Computed values

Task: estimate the PBE result for wurtzite indium mononitride (P6_3mc).
Answer: average volume per atom 16 Å3/atom
When it is measured, the volume is 15.39 Å³/atom (diffraction).

Q: What does r2SCAN give for Ti3NbN4 (P4/mmm)?
A: The average volume per atom is 10 Å3/atom.